DFT results

| Crystal | Symmetry | Case | Functional | Remark | Result | lab value |
|---|---|---|---|---|---|---|
| ordered GeS$_{0.125}$Se$_{0.75}$Te$_{0.125}$ | #1 | neutral interstitial Te, 32-atom cell, μ$_i$ = μ$_i$(pure element) | optB88-vdW | doubtful: it includes the strain energy of another functional's geometry | formation energy 3.7 eV | - |
| ordered BaCuP$_{0.5}$Sb$_{0.5}$ | #38 | - | DFT (r2SCAN) | - | DOS within ~0.4 eV of E$_F$ 0.246 states/eV per atom | - |
| PtSn$_2$V$_2$Se$_{10}$ | #8 | sheet, 2-layer-thick film | r²SCAN+rVV10 | not the ground state | DOS within ~0.2 eV of E$_F$ 0.297 states/eV per atom; spin polarization near the Fermi level 60.68 %; highest spin moment of any atom 1.448 μB | - |
| Nb3In | Pm-3n | - | DFT (r2SCAN) | - | lattice constant a 5.307 angstrom | a = 5.304 Å (annealed) |
| AuAsO$_4$ | #82 | - | MACE-MPA-0 (machine-learned potential) | - | elastic stiffness constant C$_{44}$ 22.25 GPa; Hill-averaged Poisson ratio 0.193; isotropic aggregate V$_P$ 3.423 km/s; v$_t$ (polycrystal) 2.112 km/s; θ$_D$ from elastic constants 283.0 K | - |
| strontium borophosphate | #144 | substitutional Sb impurity at the P site, 1 out of 9 | DFT-PBEsol | doubtful: the cell isn't fully relaxed | theoretical largest gap near E$_F$ 3.188 eV; theoretical energy gap between occupied and unoccupied states 3.188 eV | - |
| Ba2BiTaO6 | R-3 | La substituting for Ba, 1 in 8 | DFT (LDA) | - | theoretical largest gap near E$_F$ 1.829 eV; theoretical energy gap between occupied and unoccupied states 0.143 eV | Ba2BiTaO6 (R-3): band gap = 3.2 eV (film, 40 nm, optical absorption) |
| iridium monoboride | #63 | (100)-oriented surface, thickness t = 6.0 Å | TASK | - | DOS within ~0.2 eV of E$_F$ 0.355 states/eV per atom | - |
| Cd$_4$SnS$_4$Se | #160 | - | PET-OMat-S (machine-learned potential) | - | bulk modulus B 62 GPa | - |
| AlHfNbO$_6$ | #102 | neutral missing Nb atom, 36-atom supercell | DFT (r2SCAN) | - | total spin moment per cell 5 μB; highest spin moment of any atom 1.071 μB | - |
| scheelite-type BaMoO4 | I41/a | Ti substituting for Mo, 1 in 4 | DFT-PBEsol | - | total spin moment per cell 2 μB; highest spin moment of any atom 0.417 μB | - |
| ScIrGa | Pnma | (100) surface, 12.6 Å film | HISS | - | WF 3.1 eV | - |
| Pt$_4$In | #74 | (001)-oriented surface, thickness t = 6.9 Å | DFT (r2SCAN) | - | nearest-neighbor distance averaged over all atoms 2.662 angstrom; film thickness t from the outermost nuclear positions 5.209 angstrom; minimum atomic pair distance r$_{min}$ 2.605 angstrom | - |
| NbCoP | #157 | neutral missing Co atom, 27-atom supercell | HSEsol | - | DOS within ~0.4 eV of E$_F$ 0.492 states/eV per atom | - |
| copper indium telluride | #122 | substitutional Sr impurity at the In site, 1 out of 8 | r²SCAN+SOC | doubtful | ΔE$_{sub}$ -1.4 eV | - |
| Y5RhAu4 | P4/mmm | (110) surface, 10.0 Å film | DFT (r2SCAN) | - | γ$_{surf}$ 1.1 J/m2 | - |
| Ba$_4$NiO$_6$ | #167 | neutral interstitial Ni, 44-atom supercell | AK13 | - | total spin moment per cell 3.997 μB; highest spin moment of any atom 1.357 μB | - |
| Ba3ZrFe2O9 | P-3m1 | - | WC | doubtful: the moment doesn't fit the electron count, so bands are partly filled on this k-mesh | highest spin moment of any atom 3.198 μB | - |
| In$_3$NAsSb | #8 | - | DFT (r2SCAN) | - | minimum atomic pair distance r$_{min}$ 2.169 angstrom | - |
| TaPd$_9$Ga$_2$ | #123 | neutral missing Pd atom (site 4 of 4), 48-atom supercell | DFT (r2SCAN) | doubtful: the cells may differ in a second way, such as a distortion that only some of them made, so their differences needn't come from the stated change | DOS within ~0.4 eV of E$_F$ 0.358 states/eV per atom | - |
| Ca$_3$PdNi | #11 | (010)-oriented surface, thickness t = 8.3 Å | DFT (r2SCAN) | - | WF 2.9 eV | - |
| Ba2MnS3 | Pnma | neutral Ba vacancy (10-fold site), 48-atom cell, from the pure elements | DFT (r2SCAN) | not the ground state | formation energy 6.4 eV | - |
| Mn$_2$GeI$_6$ | #162 | - | PBEsol+DMFT | not the ground state | max. long-lived d moment (PM state) 4.876 μB; largest instantaneous d-shell magnetic moment 4.888 μB | - |
| MoPt$_5$ | #189 | (10-10)-oriented surface, thickness t = 12.4 Å | PET-OMat-S (machine-learned potential) | - | γ$_{surf}$ 1.9 J/m2 | - |
| AgAl$_3$ | #129 | (110)-oriented surface, thickness t = 8.1 Å | mBEEF | - | WF 4.6 eV | - |
| CoPd$_2$Ni$_4$ | #160 | - | DFT-PBEsol | - | lattice constant a 2.575 angstrom; c lattice constant 43.14 angstrom | - |
| Hf$_3$Ti$_7$Ga$_3$Sb$_3$ | #189 | neutral Ga-on-Sb antisite defect, 32-atom supercell | hybrid DFT (HSE06) | - | DOS within ~0.4 eV of E$_F$ 0.448 states/eV per atom | - |
| In$_2$HfSiO$_7$ | #8 | substitutional Ge impurity at the In site, 1 out of 6 | vdW-DF3-opt2 | doubtful: it includes the strain energy of another functional's geometry | ΔE$_{sub}$ 1.5 eV | - |
| Ca$_2$RhAl | #160 | (11-20)-oriented surface, thickness t = 6.3 Å | DFT-PBEsol | - | theoretical bandgap energy 0.0 eV | - |
| PtAs | #164 | neutral missing Pt atom, 36-atom supercell | r²SCAN+SOC | - | DOS within ~0.4 eV of E$_F$ 0.402 states/eV per atom | - |
| PtNi$_5$Al$_6$ | #123 | neutral missing Al atom (site 3 of 3), 48-atom supercell | hybrid DFT (HSE06) | - | DOS within ~0.4 eV of E$_F$ 0.310 states/eV per atom | - |
| Ag$_2$CdSiS$_4$ | #121 | (100)-oriented surface, thickness t = 13.8 Å | HSE12 | - | electron affinity χ 4.9 eV | - |